Computed values

ScW$_{2}$Al$_{4}$ (I4/mmm) by PBEsol => formation energy -0.3 eV per atom
GdIrGe2 (Immm) by Meep, on r2SCAN => contrast of the mask's dense lines 94.3 %, mask's difference in best focus between two pitches 6.2 nm
Ta$_{2}$S (C2/m) by r2SCAN => ratio of the second-greatest to the greatest of the three principal plasma energies 0.92, share of sunlight that a flat surface absorbs 43 %, transmittance of daylight through a film 200 nm thick 0.00 %, plasmonic quality −ε1/ε2 at 555 nm 0.00, reflectance at 555 nm 52 %, contrast of the reflectance between polarisations at 555 nm 3 points
ZrSnTe (P4/nmm), (001) facet by r2SCAN+rVV10 => surface energy 0.6 J/m²
CuGa$_{3}$As$_{2}$Te$_{2}$ (P$\bar{4}$m2), (114) facet by r2SCAN => surface energy 0.5 J/m²
CaGa4O7 (C2/c), temperature: 300, mass of: Ca, mass: 87.6 by Boltzmann equation in r2SCAN, with Ca's mass set to 87.6 => share of the lattice thermal conductivity that is tunnelling between modes at 300 K by the Boltzmann equation in r2SCAN, with one element's mass changed 6.61 %, share of the heat-carrying phonons' scattering that is by four-phonon collisions at 300 K by the Boltzmann equation in r2SCAN, with one element's mass changed 7.9 %, free path beyond which half of the heat is carried at 300 K by the Boltzmann equation in r2SCAN, with one element's mass changed 42.0 nm, lattice thermal conductivity along a at 300 K by the Boltzmann equation in r2SCAN, with one element's mass changed 5.53 W/(m K), lattice thermal conductivity along b at 300 K by the Boltzmann equation in r2SCAN, with one element's mass changed 5.35 W/(m K), lattice thermal conductivity along c at 300 K by the Boltzmann equation in r2SCAN, with one element's mass changed 8.09 W/(m K)
stannite Cu2HgGeS4 (I-42m) by HSE06 => lattice thermal conductivity in its best direction at 300 K by the Boltzmann equation in HSE06 2.57 W/(m K)
ordered Cd$_{0.5}$Zn$_{0.5}$Te (I$\bar{4}$2d) by Boltzmann equation in r2SCAN => share of the lattice thermal conductivity that is tunnelling between modes at 300 K by the Boltzmann equation in r2SCAN 1.92 %, ratio of the best direction's lattice thermal conductivity to the worst's at 300 K by the Boltzmann equation in r2SCAN 1.09, lattice thermal conductivity in its worst direction at 300 K by the Boltzmann equation in r2SCAN 5.20 W/(m K), mean width of the phonons, as a share of their frequency, at 300 K by the Boltzmann equation in r2SCAN 1.36 %, mean lattice thermal conductivity at 300 K by the Boltzmann equation in r2SCAN 5.51 W/(m K); vs observed: Cd0.5Zn0.5Te (alloy, F-43m): thermal conductivity 2.473 W/(m K) (295 K, photopyroelectric diffusivity and effusivity)
Zr$_{5}$Al$_{3}$C (P6$_{3}$/mcm) by r2SCAN => density 5.41 g/cm³, energy above competing phases 61 meV/atom, cohesive energy 5.77 eV/atom, states at Fermi level 0.68 per eV per atom
Na$_{2}$Sn(BO$_{3}$)$_{2}$ (R$\bar{3}$), (0001) facet by r2SCAN => surface energy 0.4 J/m²
NaAg$_{3}$O$_{2}$ (Ibam) by HSE06 => calculated least direct gap 1.78 eV, density 6.44 g/cm³, energy above competing phases -16 meV/atom
La2SiO5 (P21/c) by r2SCAN => shear modulus 45 GPa, Young's modulus 117 GPa
SrCuAs (P6$_{3}$/mmc) by perturbation theory (r2SCAN) => electronic permittivity, as AMSET was given it 11.8
Mg$_{2}$HfZr$_{2}$ (I4/mmm) by r2SCAN => density 5.99 g/cm³, energy above competing phases -3 meV/atom, cohesive energy 4.26 eV/atom, states at Fermi level 0.69 per eV per atom
Sn$_{2}$Te$_{3}$ (R$\bar{3}$m) by r2SCAN+rVV10 => shear modulus 8 GPa, Young's modulus 23 GPa
strontium zinc oxide (Pnma) by r2SCAN => volume 14 Å³ per atom; vs observed: volume 13.90 Å³/atom (diffraction)